Simulation summary

La2NiCd4Ge2 (I4/mmm) was studied in vdW-DF2, where its density of states within about 0.2 eV of the Fermi energy equals 0.434 states/eV per atom. In2Si4O11 (P-1) was studied in SCAN (remark: doubtful), where its m_h* (harmonic average over directions) equals 6.580 m0. BaCdAu2As2 (P-3m1) was studied in PBEsol, where its density of states within about 0.2 eV of the Fermi energy equals 0.301 states/eV per atom. Within HSE06, La2Y2In2O (I4/mmm) (on the lattice of La2Sc2In2O) (remark: doubtful: the average over energy may be far from the value at the Fermi level itself, and can even change the other way) is found to have a density of states within about 0.2 eV of the Fermi energy of 0.421 states/eV per atom. Within PBEsol, Co9ZnGa2 (P4/mmm) (-4.5% biaxial strain in the (001) plane, other dimensions held) is found to have a magnetic moment of 0.98 μB per atom. Sc3RhNi2Ge3 (Amm2) was studied in SevenNet-l3i5 (machine-learned potential), where its G_VRH equals 44.71 GPa, its Young's modulus (Voigt–Reuss–Hill average) equals 120.0 GPa, its Poisson's ratio (Voigt–Reuss–Hill average) equals 0.343, its longitudinal sound velocity v_l (polycrystalline) equals 5.283 km s⁻¹, its transverse elastic wave velocity in the polycrystal equals 2.586 km s⁻¹ and its θ_D^el equals 344.5 K. TiTaRe3 (Fmm2) (-2.4% biaxial strain in the (001) plane) was studied in r²SCAN, where its maximum first-shell Ta–neighbour separation r_max equals 2.760 angstrom and its ε_⊥ (normal to the (001) plane) equals 2.178 %. Within HSEsol, Ti3VWN5 (R3m) is found to have a density of states within about 0.2 eV of the Fermi energy of 0.340 states/eV per atom. scheelite-type barium tungstate (-2.25% biaxial strain in the (001) plane) was studied in PBEsol, where its atomic volume equals 16.2 Å³ per atom. ordered Sn0.5Ge0.5S2 (P-42c) was studied in TASK (remark: doubtful), where its electron band mass equals 0.35 m0. SnPtS3Se (Pm) was studied in r2SCAN+rVV10, where its photon energy at which the absorption coefficient reaches 10 μm⁻¹ equals 1.680 eV, its optical reflectance for 589 nm light equals 37.27 %, its refractive index n (λ = 589 nm) equals 3.975, its extinction coefficient k at 589 nm equals 0.772, its refractive index n (λ = 193 nm) equals 2.107 and its extinction coefficient k at 193 nm equals 1.897. Mn2Co3Au3 (Pmmm) was studied in PBEsol, where its E_form equals 0.13 eV atom⁻¹. Within r²SCAN, Pd4CuAgSn2 (P4/nmm) (at 4 GPa) is found to have an atomic volume of 15.7 Å³ per atom. Within PBEsol, Pd4Ag5 (C2/m) is found to have a density of states within about 0.2 eV of the Fermi energy of 0.364 states/eV per atom. Within r²SCAN, Sr2InBi5 (I4/mmm) is found to have an atomic volume of 31.9 Å³ per atom. Co4Ni (Immm) (+1% biaxial strain in the (100) plane) was studied in vdW-DF-cx, where its theoretical energy band gap equals 0.00 eV. Cr2InC (P6_3/mmc) was studied in PET-OMat-S (machine-learned potential), where its lowest Γ-point phonon frequency excluding acoustic modes (imaginary reported as negative) equals 62.14 cm-1. Within PBEsol, Ca5Pb4Al (P4/mmm) (at 0.5 GPa) is found to have a theoretical energy band gap of 0.00 eV. YScO3 (Pnma) (-1% uniaxial strain along [001]) was studied in r²SCAN, where its unit cell dimension a equals 5.737 angstrom, its lattice constant b equals 7.956 angstrom, its lattice constant c equals 5.375 angstrom, its mass per unit volume equals 4.924 g/cm³, its avg. NN distance r_NN equals 2.117 angstrom and its minimum distance from Sc to its nearest neighbors equals 2.078 angstrom. In the lab, unstrained YScO3 (perovskite, Pnma) shows a density of 4.931 g/cm³ (from unit-cell volume). Within r²SCAN, Sn3Si3P8 (Pm) is found to have an E_form of 0.11 eV atom⁻¹. Within r²SCAN, UFeGa (P-62m) (remark: doubtful) is found to have a magnetic moment of 0.20 μB per atom. Ti2Te3 (R-3) (+1.5% biaxial strain in the (10-10) plane) was studied in HSE06, where its density of states within about 0.2 eV of the Fermi energy equals 0.460 states/eV per atom, its strain energy equals 3.867 meV per atom and its mean in-plane stress σ_∥ (positive = tensile) equals 1.652 GPa. RhPt5Al4 (P4/mmm) was studied in PBEsol, where its E_form equals -0.77 eV atom⁻¹. C14H14Cl2ZnN2O (P-1) was studied in PBEsol+D3(BJ) (remark: doubtful), where its electron band mass equals 5.66 m0. CrWN2 (Cm) was studied in OFR2, where its theoretical energy band gap equals 0.00 eV. Within PBEsol+DMFT, CaRu2S5O (Cm) is found to have a theoretical energy band gap of 0.00 eV. Cu2Sb-type manganese aluminum germanide (+1% uniaxial strain along [100]) was studied in optB88-vdW, where its theoretical energy band gap equals 0.00 eV. Experimentally, unstrained MnAlGe (P4/nmm) has a band gap of 0 eV (metallic, no gap). tongbaite (chrome carbide) (at 1.5 GPa) was studied in r²SCAN, where its unit cell dimension a equals 5.431 angstrom, its lattice constant b equals 2.783 angstrom, its lattice constant c equals 11.37 angstrom, its mass per unit volume equals 6.960 g/cm³, its avg. NN distance r_NN equals 1.999 angstrom and its minimum distance from Cr to its nearest neighbors equals 1.984 angstrom. When Cr3C2 (Pnma) is measured, a = 5.553 Å (on the paper's own axes). When Cr3C2 (Pnma) at ambient pressure is measured, the density is 6.74 g/cm³ (X-ray). Within HSE06, Cd2Be4Se3Te3 (P3m1) is found to have an electron band mass of 0.20 m0. Within PBEsol, manganese(II) fluoride (MnF2) (P4/nbm) is found to have a theoretical energy band gap of 2.27 eV. In the lab, MnF2 (phase not stated) shows a band gap of 9.9 eV (polymorph uncertain). ZrTaTi6 (Amm2) was studied in HSE06, where its atomic volume equals 18.0 Å³ per atom. fergusonite LuNbO4 (C2/c) was studied in SevenNet-0 (machine-learned potential), where its E_form equals -3.16 eV atom⁻¹.